Ba2Hf2P3Cl3 (P-6m2) was studied in PET-OMAD-S (machine-learned potential), where its elastic stiffness c44 equals 2.04 GPa.

CuZn3Sn2 (Pmm2) (+1% biaxial strain in the (100) plane) was studied in SevenNet-0 (machine-learned potential), where its ΔE vs. the undeformed cell equals 0.498 meV atom⁻¹ and its avg. in-plane stress (+ = tension) equals 0.417 GPa.

NaLa2FeO6 (R-3) (+1% (11-20) biaxial strain) was studied in DFT (PBEsol) (remark: doubtful), where its electron band mass equals 1.35 mₑ.

Within DFT (PBEsol), MgTa2O6 (P42/mnm) (+2.4% uniaxial strain along [001]) (remark: doubtful: the k-points may have missed a band edge, or a crossing of bands) is found to have an electron band mass of 1.25 mₑ.

In experiments on unstrained SiO2 (P3121), the volume is 12.56 Å³/atom (diffraction). Within rigid-ion Morse (force field), alpha-quartz SiO2 (P3221) (+1.6% biaxial strain in the (0001) plane) is found to have an atomic volume of 13.1 Å3/atom.

Na2Cu2SeTe (P4mm) was studied in DFT-LDA, where its a-axis length equals 4.125 Å, its c equals 6.837 Å, its density ρ equals 5.418 g/cm3 and its avg. NN distance rNN equals 2.677 Å.

Within HSE06@PBE, SnZrSe4 (I-4) (+1% biaxial strain in the (001) plane) is found to have a calculated Eg^dir of 2.115 eV.

Within DFT (PBEsol), a free-standing 2D crystal of InTe is found to have a lowest optical phonon frequency at Γ (imaginary shown as negative) of 31.42 cm^-1.

When InP (F-43m) is measured, the volume is 25.27 Å³/atom (diffraction). Within DFT (PBE), wurtzite InP is found to have an atomic volume of 26.4 Å3/atom.

In3Al2As2Sb3 (Imm2) (-2.25% (001) biaxial strain) was studied in DFT (PBE), where its atomic volume equals 30.2 Å3/atom.

Within rVV10, In4GaAlP6 (Cm) (ε_[100] = +1.5%, uniaxial) is found to have an electron band mass of 0.08 mₑ.

La2GaAlO6 (R-3) was studied in r2SCAN+rVV10, where its electron band mass equals 1.33 mₑ.

A sheet of ZrSe2 (+2.4% uniaxial strain along a shortest lattice vector) was studied in DFT (PBE) (remark: without LO-TO splitting), where its top zone-centre optical mode equals 244 cm^-1.

Measurements on unstrained ZnMn2O4 (hetaerolite, I41/amd) find a = 5.75, c = 9.17 Å and a density of 5.23 g/cm³ (calculated from X-ray cell). ZnMn2O4 (I41/amd) (+1.2% uniaxial strain along [001]) was studied in DFT (PBEsol) (remark: not the ground state), where its a-axis length equals 5.675 Å, its c equals 9.403 Å, its density ρ equals 5.248 g/cm3, its avg. NN distance rNN equals 1.925 Å, its shortest O–X distance (X in the first shell) equals 1.917 Å and its longest O bond length in the first coordination shell equals 1.975 Å.

Within DFT (PBEsol), LiTaO3 (R-3c) (ε_[0001] = +2%, uniaxial) is found to have a mean ε_trans of -0.572 %.

Within DFT-LDA, NiBNP (P-6m2) (-1.2% (0001) biaxial strain) (remark: doubtful) is found to have a mean carrier speed at the Fermi energy of 2.920 10⁵ m/s.

ZnSiBi2 (P3m1) was studied in DFT-LDA, where its near-Fermi-level density of states (DOS, window half-width ≈ 0.2 eV) equals 0.341 states/eV per atom and its mean carrier speed at the Fermi energy equals 4.084 10⁵ m/s.

Within PBE+D3(BJ), LiNbNCl (P-6m2) (+2.4% (0001) biaxial strain) is found to have a near-Fermi-level density of states (DOS, window half-width ≈ 0.2 eV) of 0.558 states/eV per atom, a ΔE vs. the undeformed cell of 15.35 meV atom⁻¹ and an avg. in-plane stress (+ = tension) of 7.713 GPa.

Within DFT (PBEsol), Pb3HfTi2O9 (Cmmm) is found to have an atomic volume of 12.7 Å3/atom.

normal spinel Mg2SnO4 (Fd-3m) was studied in MACE-MPA-0 (machine-learned potential), where its lowest optical phonon frequency at Γ (imaginary shown as negative) equals 140.2 cm^-1.

Within MACE-MPA-0+D3(BJ) (machine-learned potential), WMoSe4 (Pmma) (-2% (100) biaxial strain) is found to have a ΔE vs. the undeformed cell of 11.51 meV atom⁻¹ and an avg. in-plane stress (+ = tension) of -4.484 GPa.

AgCuO (Cmme) (ε_[001] = +2.4%, uniaxial) was studied in DFT (PBE) (remark: doubtful), where its σ_uniaxial (tensile > 0) equals 0.265 GPa.

Ag2PbPI (P3m1) was studied in rev-vdW-DF2, where its incompressibility equals 41 GPa.

As measured, unstrained BeSe (sphalerite, F-43m) has a density of 4.315 g/cm³. Within DFT (PBEsol), wurtzite BeSe (P63mc) (+1.5% biaxial strain in the (0001) plane) is found to have an a-axis length of 3.673 Å, a c of 5.940 Å, a density ρ of 4.210 g/cm3, an avg. NN distance rNN of 2.234 Å, a shortest Be–X distance (X in the first shell) of 2.234 Å and a longest Be bond length in the first coordination shell of 2.245 Å.

wurtzite SnC (P63mc) (+1.5% (0001) biaxial strain) was studied in DFT (PBE), where its electron band mass equals 0.07 mₑ.

Within DFT (PBEsol), CdPO3 (R3) (ε_[0001] = +2.4%, uniaxial) is found to have a mean ε_trans of -0.407 %.

Within r2SCAN+rVV10, PbZr3O4Cl6 (Fm-3m) (at p = 12 GPa) is found to have an electron band mass of 0.53 mₑ.

Within PET-OMat-S (machine-learned potential), Y3In2Ga3 (P-6m2) is found to have a lowest optical phonon frequency at Γ (imaginary shown as negative) of -36.89 cm^-1.

Within MACE-MPA-0 (machine-learned potential), Hf2ZrTiO8 (I-42m) (+1% biaxial strain in the (001) plane) is found to have a ΔE vs. the undeformed cell of 3.527 meV atom⁻¹ and an avg. in-plane stress (+ = tension) of 4.982 GPa.

As measured, Nb2O5 (orthorhombic, Pbam) has a band gap of 3.5 eV. Within r2SCAN meta-GGA, Nb2O5 (I4/mmm) is found to have a calculated Eg^dir of 1.410 eV.

A sheet of PdTe2 was studied in r2SCAN meta-GGA, where its electron affinity (EA) equals 3.86 eV.

Within PET-OMat-S (machine-learned potential), InGaAlP3 (Cm) (-0.75% (100) biaxial strain) is found to have an atomic volume of 22.3 Å3/atom.